At the GGA-PBE level, L10 NiMn (at 6 GPa) (remark: doubtful: the run may have ended in a false, metastable or unconverged electronic or spin state) shows an electronic DOS in a window of about ±0.4 eV centered on the Fermi energy of 0.915 states/eV per atom and a largest atomic spin magnetic moment of 2.882 Bohr magnetons. At the r²SCAN level, ordered TiSe₀.₅S₀.₅ (Pmc2₁, orthorhombic) shows an electronic DOS in a window of about ±0.2 eV centered on the Fermi energy of 0.470 states/eV per atom. According to r²SCAN, ordered In₀.₅Ga₀.₅P (P3m1, trigonal) has a formation energy per atom of -0.40 eV/atom. In experiments on NiO (Fm-3m), the shear modulus is 90.8 GPa (at 298 K, from the elastic constants) and the Young's modulus is 220 GPa (298 K, fully dense). At the rVV10 level, NiO (P4/nmm, tetragonal) shows an electronic DOS in a window of about ±0.4 eV centered on the Fermi energy of 0.856 states/eV per atom, a spin polarisation in the vicinity of the Fermi level of -12.70 %, a VRH shear modulus G of 29.44 GPa, a VRH-averaged elastic modulus E of 79.39 GPa, an elastic modulus C11 of 352.8 GPa and an elastic modulus C12 of 87.89 GPa. At the GGA-PBE level, V₂AgSb₃ (P-4m2, tetragonal) (on the lattice of AgHf2Sb3) shows a calculated energy gap of 0.00 eV. At the GGA-PBEsol level, TaVO5 (I4mm) (at 2 GPa) (remark: doubtful: the gap is so narrow that the bands may be crossed or inverted) shows a calculated direct gap Eg,dir of 0.125 eV. According to GGA-PBEsol, ZnInGaTe4 (C2) (remark: doubtful: it relaxed to a cell whose proportions differ from the given one's by over 8%) has a formation energy per atom of -0.32 eV/atom. According to GGA-PBEsol, TiSiO4 (F-43m) has a lowest zone-center optical phonon frequency (negative if imaginary) of 19.06 cm⁻¹, a mean electronic dielectric constant ε∞ of 2.597, an isotropically averaged refractive index n(λ → ∞) of 1.612 and a Δn (ne − no) of 0.000. At the GGA-PBE level, Ta3NbWMo3 (Cmm2) (+1% biaxial strain in the (001) plane) shows a lattice constant a of 3.267 Å, a unit cell dimension b of 4.679 Å, a lattice constant c of 17.84 Å, a calculated density of 13.49 g/cm3, an avg. NN distance rNN of 2.760 Å and a shortest bond length from Nb to its first coordination sphere of 2.761 Å. According to HSE06+D3(BJ), Cu₅In₃O₄ (C2, monoclinic) (remark: doubtful: the step to a band edge, which was taken from another method's bands, may not hold here) has a calculated direct gap Eg,dir of 0.711 eV. At the rev-vdW-DF2 level, Ge4SSe2Te (Pm) (+4.5% uniaxial strain along [001]) shows a calculated direct gap Eg,dir of 0.584 eV. According to GGA-PBEsol, AlGa2Sb3 (Imm2) (at 8 GPa) has a bulk modulus B of 87 GPa.